Simulation summary

Rb3Na2CuP2 (P63/mmc) by HSE -> calculated minimum vertical gap between the valence and conduction bands 1.07 eV, calculated SOC-corrected band gap 1.04 eV
Rb2Mo3O12Se (P63) by HSE -> calculated minimum vertical gap between the valence and conduction bands 3.81 eV, calculated SOC-corrected band gap 3.77 eV
Mn8Ba8O23 (Amm2) by HSE -> calculated minimum vertical gap between the valence and conduction bands 3.27 eV
perovskite BiSrO3 by HSE -> calculated minimum vertical gap between the valence and conduction bands 2.02 eV, calculated SOC-corrected band gap 1.06 eV, calculated SOC-corrected minimum direct gap 1.91 eV
GdCmV2O8 (I-4m2) by HSE -> calculated minimum vertical gap between the valence and conduction bands 4.12 eV, calculated SOC-corrected band gap 3.37 eV
CdBa2B6O12 (R-3) by HSE -> calculated minimum vertical gap between the valence and conduction bands 6.73 eV, calculated SOC-corrected band gap 6.26 eV; vs measured: band gap = 4.59 eV (powder, UV-vis-NIR diffuse reflectance)
Cu2BaTe2 (I4/mmm) by r²SCAN+rVV10 -> calculated minimum vertical gap between the valence and conduction bands 0.34 eV, calculated SOC-corrected band gap 0.19 eV
MgCl2·12H2O (P21/c) by HSE -> calculated minimum vertical gap between the valence and conduction bands 6.96 eV, calculated SOC-corrected band gap 6.93 eV